Computed values

## magnesium indium aluminum oxide Mg2InAl3O8 (R-3m, no. 166), biaxial ε∥ = -3%, (10-10) plane
SevenNet-l3i5 (machine-learned potential) results
strain energy: 20.29 meV/atom
average of the two in-plane principal stresses (tension taken as positive): -10.44 GPa

## niobium zirconium oxide NbZr3O8 (I4/mmm, no. 139)
r2SCAN results
calculated band gap: 0.00 eV

## ordered Mg0.5Zn0.5O (R-3m, no. 166), -2.25% uniaxial deformation along [0001]
PBE+U+D3(BJ)-ATM results
remark: without LO-TO splitting
highest-frequency Γ mode without LO–TO splitting: 546 cm⁻¹

## MoSe2, sheet
HSE06 results
calculated band gap: 1.90 eV

## 4H-SnS2
PBE+D3(BJ) results
mean atomic volume: 22.6 Å³/atom

## Pt2Mo-type MoNi2 (Immm, no. 71), +2% equibiaxial strain in (001), other strain components zero
PBE results
calculated band gap: 0.00 eV

## ordered Ga0.5Al0.5P (Pmc21, no. 26)
PBEsol results
hole effective mass mh* harmonically averaged over directions: 0.343 m_e

## magnesium tin oxide MgSnO3 (I4/mcm, no. 140)
rVV10 results
mean atomic volume: 12.4 Å³/atom

## W2NbCrN4 (P3m1), -1% biaxial strain in the (0001) plane
r2SCAN results
lattice parameter a: 2.812 Å
c lattice constant: 22.57 Å
D_calc: 12.22 g cm⁻³
mean nearest-neighbour distance: 2.120 Å
shortest W–neighbor distance in the first coordination shell: 2.106 Å
largest W–ligand distance in the first coordination shell: 2.256 Å

## Ga5AlN5P (Cm, no. 8)
PBE results
shortest N–neighbor distance in the first coordination shell: 1.931 Å
largest N–ligand distance in the first coordination shell: 2.090 Å

## rutile SnO2, biaxial ε∥ = +1%, (001) plane
PBEsol results
mean atomic volume: 12.3 Å³/atom
experimental value: unstrained SnO2 (P42/mnm): volume = 11.92 Å³/atom (diffraction)

## Mn3NiCu2Al6 (P2/m), at 3 GPa
PBE results
lattice parameter a: 7.117 Å
lattice parameter b: 2.783 Å
c lattice constant: 8.362 Å
D_calc: 5.585 g cm⁻³
mean nearest-neighbour distance: 2.538 Å
shortest Cu–neighbor distance in the first coordination shell: 2.563 Å